Experimentally, unstrained MgS (Fm-3m) has a highest zone-centre phonon of 240 cm⁻¹ (infrared spectroscopy).
Q: What does r²SCAN give for rock-salt MgS (space group Fm-3m, #225) ([001]–[110] shear strain: +1.8%) (remark: without LO-TO splitting)?
A: The highest optical phonon frequency at Γ is 237 cm⁻¹.

Task: estimate the PBE result for a two-dimensional (2D) nanosheet of NbWS4 (strained -1.5% along both in-plane axes).
Answer: D(E) averaged from about 0.2 eV below to about 0.2 eV above E_F 0.483 states/eV per atom, strain energy E_s 6.894 meV per atom and mean in-plane 2D stress (positive = tensile) -2.446 N/m